We ran r2SCAN meta-GGA on Ba2NbO3N (Pnma, orthorhombic) and found that its average volume per atom is 19 Å³/atom.
We ran r2SCAN+rVV10 on Tl3BS3 (P21/m) and found that its average volume per atom is 25 Å³/atom. When it is measured, the volume is 24.98 Å³/atom (diffraction).
We ran r2SCAN meta-GGA on AgAlSnTe4 (I-4, tetragonal) and found that its average volume per atom is 34 Å³/atom.
We ran r2SCAN meta-GGA on Sr3(AsO4)2 (R-3m) and found that its average volume per atom is 14 Å³/atom.
We ran DFT (PBEsol) on Ni5Ir3 (Cmmm) and found that its average volume per atom is 12 Å³/atom.
We ran r2SCAN meta-GGA on BaMn2Ru4O11 (P63mc, hexagonal) and found that its average volume per atom is 11 Å³/atom.
When YMn6Sn6 (P6/mmm) is calculated with r2SCAN meta-GGA, the average volume per atom is 20 Å³/atom.
We ran r2SCAN meta-GGA on RbInTe2 (I4/mcm, tetragonal) and found that its average volume per atom is 37 Å³/atom.
We ran HSE06 hybrid DFT on Rb2VO3 (Cmce, orthorhombic) and found that its average volume per atom is 20 Å³/atom.
We ran r2SCAN meta-GGA on ThNiSi (I41md) and found that its average volume per atom is 19 Å³/atom.
We ran r2SCAN meta-GGA on GaAsO4·H2O (P-1, triclinic) and found that its average volume per atom is 10 Å³/atom.
When YCu (Cmcm, orthorhombic) is calculated with r2SCAN meta-GGA, the average volume per atom is 22 Å³/atom.
We ran r2SCAN meta-GGA on ZnIn2SiAs4 (I-42m, tetragonal) and found that its average volume per atom is 25 Å³/atom.
When SrMn4O8 (P21/c, monoclinic) is calculated with HSE06 hybrid DFT, the average volume per atom is 12 Å³/atom.
When calcite-type scandium orthoborate is calculated with r2SCAN meta-GGA, the average volume per atom is 10 Å³/atom. Measurements on ScBO3 (R-3c) find a volume of 9.93 Å³/atom (diffraction).
When SmCuO2 (R-3m) is calculated with r2SCAN meta-GGA, the average volume per atom is 16 Å³/atom. Experimentally, it has a volume of 16.51 Å³/atom (diffraction).